Crystal  Symmetry  System  Theory  Remark  Result  experimental value
ZrSSe  -  sheet  HSE06  -  valence band maximum below the vacuum level 7.17 eV  -
MgHg$_{2}$ZnSe$_{4}$  Pmm2, orthorhombic  -  MACE-MPA-0 (machine-learned potential)  -  bulk modulus B 44 GPa  -
RuIr  R$\bar{3}$m, rhombohedral  -  r²SCAN  -  average DOS within approximately ±0.2 eV of the Fermi level 0.861 states/eV per atom; mean magnitude of the group velocity on the Fermi surface 7.445 10⁵ m/s  -
FeTeSe  Pmn2$_{1}$, orthorhombic  -  WC  doubtful: the gap is so narrow that the bands may be inverted  CBM effective mass 1.24 m₀  -
LaRuSi  P4/nmm  -1.5% biaxial strain in the (001) plane  PBEsol  -  cell parameter a 4.147 Å; unit cell dimension c 7.119 Å; calculated density 7.273 g cm⁻³; avg. NN distance r$_{NN}$ 2.624 Å; minimum first-shell distance around Ru 2.396 Å; distance from Ru to its farthest first-shell neighbor 2.396 Å  unstrained LaRuSi (P4/nmm): a = 4.211, c = 7.078 Å (diffraction)
Co$_{2}$PBr  P$\bar{6}$m2, hexagonal  -  PBEsol  -  volume per atom 13.9 A^3/atom  -
CsGa7  R-3m  -4.5% uniaxial strain along [1-100]  PET-OMAD-S (machine-learned potential)  -  strain energy 9.432 meV atom⁻¹; σ (uniaxial, tension positive) -2.981 GPa  -
Sn$_{5}$Pb$_{7}$Si$_{4}$  P3m1, trigonal  -  LDA+SOC  doubtful: it includes the strain energy of another functional's geometry  formation energy from the elements 0.34 eV atom⁻¹  -
LiMn8O13  R-3  -  PBE+U  -  largest atomic spin magnetic moment 4.030 Bohr magnetons  -
Ga$_{3}$AlAs$_{4}$  P3m1, trigonal  external pressure of 4 GPa  PBE  -  cell parameter a 3.987 Å; unit cell dimension c 13.13 Å; calculated density 4.922 g cm⁻³; avg. NN distance r$_{NN}$ 2.446 Å; minimum first-shell distance around Al 2.438 Å; distance from Al to its farthest first-shell neighbor 2.448 Å  -
cadmium metastannate  C2/m, monoclinic  -  LDA  -  wavenumber of the lowest-lying optical phonon at the Brillouin zone centre (negative if imaginary) -92.63 cm⁻¹  -
Sb$_{2}$SeTe$_{2}$  -  sheet  WC  -  wavenumber of the lowest-lying optical phonon at the Brillouin zone centre (negative if imaginary) 46.44 cm⁻¹  -
ZB indium phosphide  -  -1.5% uniaxial deformation along [110]  SevenNet-0+D3(BJ) (machine-learned potential)  -  strain energy 1.362 meV atom⁻¹; σ (uniaxial, tension positive) -1.137 GPa  -
CaMgAsCl  Pmm2  -  r²SCAN  -  computed band gap 0.22 eV  -
3C-silicon carbide  -  +2.4% uniaxial deformation along [001]  LDA  -  strain energy 5.949 meV atom⁻¹; σ (uniaxial, tension positive) 8.198 GPa  -
cerium tritelluride  -  sheet, biaxially strained in plane by -2%  LDA  doubtful  average DOS within approximately ±0.2 eV of the Fermi level 1.606 states/eV per atom; spin polarization ratio near the Fermi energy 79.88 %  -
Ga$_{2}$InP$_{2}$Sb  P3m1, trigonal  -  LDA  -  isotropic shear modulus μ (Hill approximation) 36.84 GPa; E$_{VRH}$ 93.69 GPa; elastic stiffness coefficient c$_{11}$ 122.7 GPa; elastic stiffness coefficient c$_{12}$ 43.63 GPa; elastic stiffness coefficient c$_{13}$ 35.89 GPa; elastic stiffness coefficient c$_{33}$ 138.8 GPa  -
CaCd$_{2}$  Imma, orthorhombic  using the CaZn$_{2}$ cell parameters  WC  -  average DOS within approximately ±0.2 eV of the Fermi level 0.446 states/eV per atom  -
GeSi$_{3}$C$_{4}$  Pmm2, orthorhombic  -  rev-vdW-DF2  -  volume per atom 11.4 A^3/atom  -
Pb2GeSn  P3m1  -  PBEsol  without LO-TO splitting  top zone-centre optical mode 202 cm⁻¹  -
cubic perovskite potassium niobate  -  +1% (001) biaxial strain  PBEsol  -  volume per atom 12.9 A^3/atom  unstrained KNbO3 (P4mm): volume 12.98 Å³/atom (diffraction)
TiW$_{3}$CN$_{3}$  P3m1, trigonal  -  PET-OMat-S (machine-learned potential)  -  wavenumber of the lowest-lying optical phonon at the Brillouin zone centre (negative if imaginary) 73.88 cm⁻¹  -
Sn$_{2}$TiTaO$_{6}$  P4/mmm, tetragonal  -  AM05  -  computed band gap 0.00 eV  -
wurtzite gallium arsenide  P6$_{3}$mc, hexagonal  -  LDA  -  isotropic shear modulus μ (Hill approximation) 45.36 GPa; E$_{VRH}$ 112.9 GPa; elastic stiffness coefficient c$_{11}$ 140.3 GPa; elastic stiffness coefficient c$_{12}$ 47.39 GPa; elastic stiffness coefficient c$_{13}$ 30.83 GPa  GaAs (F-43m): Young's modulus 116 GPa; GaAs (phase not stated): shear modulus 46.6 GPa (isotropic average)
BiCuCoSn  P3m1, trigonal  -  PBEsol  -  wavenumber of the lowest-lying optical phonon at the Brillouin zone centre (negative if imaginary) 114.5 cm⁻¹  -
Ca2CdCr3O9  P21/m  -  PBE+U  -  cell parameter a 8.914 Å; lattice parameter b 3.019 Å; unit cell dimension c 12.64 Å; ∠(a, c) of the conventional cell 104.6 degrees  -
Pt3Zn3Sn2  Pmm2  -  PBEsol  -  average DOS within approximately ±0.2 eV of the Fermi level 0.362 states/eV per atom  -
BaCuF$_{2}$Cl$_{2}$  R$\bar{3}$m, rhombohedral  -  PW91+U  -  largest atomic spin magnetic moment 0.561 Bohr magnetons  -
B3 beryllium telluride  -  -  PBEsol  -  calculated density 5.147 g cm⁻³; avg. NN distance r$_{NN}$ 2.428 Å; cell parameter a 5.607 Å; minimum pair distance r$_{min}$ around Be sites 2.428 Å  density 5.09 g/cm³ (zincblende, calculated density), a = 5.626 Å (sphalerite, 298 K)
CdSc$_{2}$O$_{4}$  Fd$\bar{3}$m, cubic  -  r²SCAN  -  CBM effective mass 0.38 m₀  -
ScAgS$_{2}$  R3m, rhombohedral  -  PBEsol  -  cell parameter a 3.700 Å; unit cell dimension c 20.28 Å; calculated density 4.495 g cm⁻³; avg. NN distance r$_{NN}$ 2.480 Å; minimum first-shell distance around Sc 2.525 Å; distance from Sc to its farthest first-shell neighbor 2.615 Å  -
magnesium metagermanate  R32, rhombohedral  +1.6% (11$\bar{2}$0) biaxial strain  r²SCAN  -  (11$\bar{2}$0) out-of-plane strain -1.104 %  -